Calculated properties

With r2SCAN, we obtain for a (10$\bar{1}$)-oriented surface of Ba$_{2}$Zn$_{3}$F$_{10}$ (barium zinc fluoride) (C2/m) a surface energy of 0.60 J/m2. With the study of a defect (r2SCAN, against HSE06's band edges), we obtain for a nickel-for-aluminum substitution in ZnAlPSe (R3m) an E$_{form}$ (mid-gap Fermi level, growth conditions favoring the defect) of 1.80 eV. In the lab, Co (Fm-3m) shows a cohesive energy of 98.7 kcal/mol (heat of sublimation at melting point). In the lab, Co (α, fcc, Fm-3m) shows a density of 8.7 g/cm³ (high-temperature phase). With r2SCAN, we obtain for Co (Fm-3m) (no spin) a theoretical density of 9.88 g/cm³, a cohesive energy per atom of 4.20 eV per atom and a Fermi-level density of states of 1.852 per eV per atom. Calculations on DyMoO$_{4}$Br (P$\bar{1}$) with HSE06 (remark: 4f levels left out) yield a calculated band gap of 3.20 eV. Calculations on intermetallic Sc$_{3}$Rh$_{4}$Cu (R$\bar{3}$m) with r2SCAN, from the Fermi surface yield an average plasma frequency of 4.06 eV. With r2SCAN+U+rVV10, we obtain for a (110)-oriented alpha-MnMoO4-type CrVO$_{4}$ surface an E$_{vac}$ − E$_{VBM}$ of 6.33 eV. Calculations on LaMn$_{2}$PN (Cmcm) with r2SCAN yield a bulk modulus K of 108 GPa. Calculations on Nd$_{3}$Te$_{2}$ (neodymium telluride) (Pnma) with r2SCAN yield a bulk modulus K of 61 GPa. Calculations on Li$_{4}$Zr$_{3}$S$_{8}$ (lithium zirconium sulfide) (R$\bar{3}$m) with r2SCAN yield a modulus of rigidity of 18 GPa and a Young modulus of 49 GPa. With r2SCAN+rVV10, we obtain for YSc$_{2}$O$_{4}$ (yttrium scandium oxide) (Cmmm) a theoretical density of 4.45 g/cm³, an energy above the lowest-energy combination of other phases of 344 meV per atom, a cohesive energy per atom of 6.84 eV per atom and a Fermi-level density of states of 0.23 per eV per atom. With r2SCAN+rVV10, we obtain for GeAsSe (P2221) a modulus of rigidity of 17 GPa and a Young modulus of 41 GPa. With r2SCAN+rVV10, we obtain for a (10$\bar{1}$)-oriented surface of AgTe$_{2}$ (silver telluride) (C2/m) a surface energy of 0.40 J/m2. Calculations on CsBrO$_{4}$ (I4$_{1}$/amd) with derived from HSE06, and from the study of self-trapping (r2SCAN+rVV10, with the carrier's self-interaction removed) yield a calculated E$_{g}$ − STH level depth of 3.33 eV. With the study of a defect in HSE06 (with r2SCAN's lattice and size correction), we obtain for a scandium-for-strontium substitution in SrAl$_{2}$S$_{4}$ (strontium aluminum sulfide) (Fddd) an E$_{C}$ − E$_{D}$ (HSE06) of 2.12 eV, a HSE06 defect acceptor level above the VBM of 4.51 eV and a HSE06 trap depth of the deepest defect level, relative to the nearest band edge of 2.12 eV. With r2SCAN, we obtain for intermetallic MnCo$_{5}$Al$_{6}$ (Cmmm) a bulk modulus K of 163 GPa. As measured, GdNi (Cmcm) has a net moment of 3.6 μB/atom. With r2SCAN, we obtain for intermetallic GdNi (Cmcm) a maximum local magnetic moment of 7.16 μ_B, a magnetization of 2.13 T, a magnitude of the spin polarisation P at the Fermi energy of 12 % and a lowest energy among non-FM spin configurations, referenced to FM of 9 meV per magnetic atom.